Formula	Symmetry	System	Method	Remark	Result	experiment
Sr2MgSb2	Cmc21, #36	-	r²SCAN	-	mean electron mass 0.31 m_e	-
Ga4Te2SeS	R3m, #160	-	HSE06+D3	-	computed band gap 1.4 eV	-
NaMoTl2F6	Fm-3m, #225	-	r²SCAN	-	largest spin moment on one atom 1.966 μB	-
MgTl2Se4	P-42m, #111	-	MS2	doubtful: it includes the strain energy of another functional's geometry	energy of formation -0.5 eV/atom	-
InAl4PAs4	R3m, #160	-	GFN1-xTB (tight binding)	without LO-TO splitting	top optical phonon 426 cm-1	-
CoBiSe	Pmn21, #31	-	PET-OMat-S (machine-learned potential)	without LO-TO splitting	top optical phonon 240 cm-1	-
CaZnGe	P4/nmm	-	HSE	-	density of states within about 0.2 eV of the Fermi level 0.146 states/eV per atom; shear modulus (Hill average) 38.15 GPa; Young's modulus (Hill average) 93.07 GPa; elastic constant C11 113.3 GPa; elastic constant C12 22.20 GPa; elastic constant C13 33.02 GPa	-
TaWMo2	C2/m	-	r²SCAN	-	electron-phonon coupling constant λ 0.202; electrons' mean free path at 300 K 23.82 nm	-
PtCoO2	R-3m	-	r2SCAN+SOC	-	volume 10 Å³/atom	-
VRh3	Pm-3m, #221	-0.75% uniaxial strain along [111]	MACE-MPA-0 (machine-learned potential)	-	volume 14 Å³/atom	unstrained VRh3 (Pm-3m): volume 13.55 Å³/atom (diffraction)
Sc2ZnHfO6	R3	-	GGA-PBEsol	-	mean electron mass 1.46 m_e	-
Hf2Ga	I4/mcm, #140	-	OFR2	-	volume 19 Å³/atom	volume 19.74 Å³/atom (diffraction)
indium(III) phosphide	-	+2.4% shear strain between [110] and [001]	HSE	-	computed band gap 1.3 eV	unstrained InP (cubic, F-43m): band gap 1.34 eV (293 K)
BaZnIn3	I4mm, #107	-	HSE	-	lowest optical phonon at the zone centre (negative if imaginary) 55.21 cm⁻¹	-
Ti2CuAl3	R-3m, #166	+2.25% biaxial strain in the (11-20) plane	r²SCAN	-	strain normal to the (11-20) plane -1.021 %	-
Rb2NaRhF6	Fm-3m	-	optB88-vdW	-	computed band gap 1.9 eV	-
InGaB2N4	Amm2	-	WC	-	computed band gap 1.9 eV	-
MgTiZnGa	Pmmm	-	vdW-DF-cx	-	computed band gap 0.0 eV	-
W2N	P63/mmc	+4.5% biaxial strain in the (10-10) plane	r2SCAN+SOC	-	density of states within about 0.2 eV of the Fermi level 0.506 states/eV per atom; energy relative to the unstrained cell 82.62 meV/atom; mean in-plane stress, positive in tension 22.06 GPa	-
In3Ga3Sb2P4	Cm, #8	-1.6% biaxial strain in the (001) plane	r²SCAN	-	lattice constant a 15.34 Å; lattice constant b 4.086 Å; lattice constant c 9.945 Å; density 5.090 g/cm³; mean distance to the nearest neighbour 2.458 Å; shortest distance from Sb to its first shell of neighbours 2.586 Å	-
CaVMnP2	I-4m2, #119	-	r²SCAN	doubtful: it relaxed to a cell whose proportions differ from the given one's by over 8%	density of states within about 0.2 eV of the Fermi level 0.364 states/eV per atom; spin polarisation near the Fermi level -69.13 %; largest spin moment on one atom 3.480 μB	-
AgBi3S6	P-1, #2	-	LDA	-	volume 23 Å³/atom	-
TiHfSSe3	P3m1, #156	-	r2SCAN+rVV10	-	lattice constant a 3.624 Å; lattice constant c 12.13 Å; density 5.960 g/cm³; mean distance to the nearest neighbour 2.569 Å; shortest distance from Se to its first shell of neighbours 2.568 Å; longest distance from Se to its first shell of neighbours 2.654 Å	-
Nb3Sb	Pm-3n	-	GGA-PBEsol	-	electron-phonon coupling constant λ 0.294; electrons' mean free path at 300 K 6.054 nm	electron–phonon coupling constant 0.3 (A15)